Calculated properties

[r2SCAN meta-GGA] Ta2NbCo9 (R-3m): ΔE_f = -0.06 eV atom⁻¹
[WC] D019 MoCo3 (remark: doubtful: it includes the strain energy of another functional's geometry): ΔE_f = -0.10 eV atom⁻¹ [lab value: formation enthalpy = -21.2 kJ/mol (298 K, solid-electrolyte emf data)]
[HSE06 hybrid DFT] ordered W0.5Mo0.5O3 (Pm, monoclinic), two-dimensional crystal, 1-layer-thick film (remark: doubtful: it includes the strain energy of another functional's geometry): ΔE_f = -1.96 eV atom⁻¹
[r2SCAN meta-GGA] KV2Br6 (P-31m): ΔE_f = -1.52 eV atom⁻¹
[HSE06 hybrid DFT] MgScRhPt (P-42m, tetragonal): ΔE_f = -1.12 eV atom⁻¹
[MACE-MPA-0 (machine-learned potential)] HfTaSi (I4/mmm): ΔE_f = -0.64 eV atom⁻¹
[MACE-MPA-0 (machine-learned potential)] BaPbRu2O6 (P3m1, trigonal): ΔE_f = -1.50 eV atom⁻¹
[r2SCAN meta-GGA] V2Mo2C3 (C2/m, monoclinic): ΔE_f = -0.40 eV atom⁻¹
[DFT-LDA] Ti3Ag3S8 (R-3m, rhombohedral): ΔE_f = -1.00 eV atom⁻¹
[r2SCAN meta-GGA] RbKCl2F12 (R-3): ΔE_f = -1.28 eV atom⁻¹
[DFT (PBEsol)] Rb2PdO2 (Cmc2_1, orthorhombic): ΔE_f = -1.01 eV atom⁻¹
[MS1] L12 Pt3Al (remark: doubtful: it includes the strain energy of another functional's geometry): ΔE_f = -0.80 eV atom⁻¹ [lab value: Pt3Al (P4/mbm): formation enthalpy = -280 kJ/mol (quoted from the de Boer 1988 and Pretorius 1991 compilations)]
[HSE06 hybrid DFT] YTi2Ir2 (I4/mmm, tetragonal) (remark: doubtful: it includes the strain energy of another functional's geometry): ΔE_f = -0.94 eV atom⁻¹
[DFT (PBEsol)] Au3Ag2In2 (C2/m): ΔE_f = -0.12 eV atom⁻¹
[SOGGA] HfTi2Al4 (I4/mmm): ΔE_f = -0.39 eV atom⁻¹
[PET-OMat-S (machine-learned potential)] B11 TiAu (P4/nmm, tetragonal): ΔE_f = -0.45 eV atom⁻¹